First-principles data

DFT-LDA predicts that CaIn2O4 (calcium indium oxide) (I4/mmm) has a hole mass (harmonic mean over directions) of 1.560 m_e.
HSE06 hybrid DFT predicts that δ2-molybdenum mononitride (sheared by +5.4% between the [11-20] and [1-100] axes) has a theoretical band gap of 0.00 eV. Experimentally, unstrained MoN (hexagonal, ordered, P63mc) has a band gap of 0 eV (a metal, no gap).
GFN1-xTB (tight binding) predicts that AlB4NP4 (R3m) (at 10 GPa) has a density of states within about 0.2 eV of the Fermi level of 0.334 states/eV per atom.
DFT (PBEsol) predicts that Hf3FeNi2 (P4/mmm) has a density of 12.91 g/cm³, a mean distance to the nearest neighbour of 2.690 Å, a lattice constant a of 3.095 Å, a lattice constant c of 9.519 Å and a mean distance from the Ni site to its 8 nearest neighbours of 2.712 Å.
r2SCAN meta-GGA predicts that Mg2TiSiN4 (Pmn21) has a volume of 11.5 Å³/atom.
SOGGA gives Sc5Sb4Se (I4/m) a density of states within about 0.2 eV of the Fermi level of 0.282 states/eV per atom.
r2SCAN meta-GGA gives HfCoNiSi3 (R3m) (+0.5% biaxial strain in the (0001) plane) a volume of 14.5 Å³/atom.
r²SCAN+rVV10 predicts that ordered FeS0.25Te0.75 (P4mm) (+1.5% (001) biaxial strain) (remark: doubtful) has an energy relative to the unstrained cell of 1.773 meV/atom and a mean in-plane stress, positive in tension of 0.835 GPa.
rVV10 gives C10H14O4Pt (P-1) a theoretical band gap of 2.23 eV.
r²SCANh+SOC gives HgIn4P4Te (R3m) a volume of 27.1 Å³/atom.
DFT-LDA predicts that CuNi5Zn2 (I4/mmm) (remark: doubtful) has a volume of 10.6 Å³/atom.
DD-RSH-CAM+SOC gives Sr3Bi2Se4Te2 (R-3m) (on the lattice of Sr3Bi2S4Te2) a theoretical smallest direct gap of 0.331 eV.
MVS gives MoNi7 (P-6m2) a density of states within about 0.2 eV of the Fermi level of 1.074 states/eV per atom.
DFT (PBEsol) gives Bi2Se3 (dibismuth triselenide) (R-3m) (at 2 GPa) a density of states within about 0.2 eV of the Fermi level of 0.257 states/eV per atom.
r2SCAN meta-GGA predicts that beta-tungstia (Pbcn) (at 12 GPa) has a volume of 11.7 Å³/atom. Measurements on WO3 (P21/c) at ambient pressure find a volume of 13.24 Å³/atom (diffraction).
r2SCAN meta-GGA gives CaK2Se2 (P-3m1) (+0.8% (10-10) biaxial strain) an energy relative to the unstrained cell of 0.361 meV/atom and a mean in-plane stress, positive in tension of 0.269 GPa.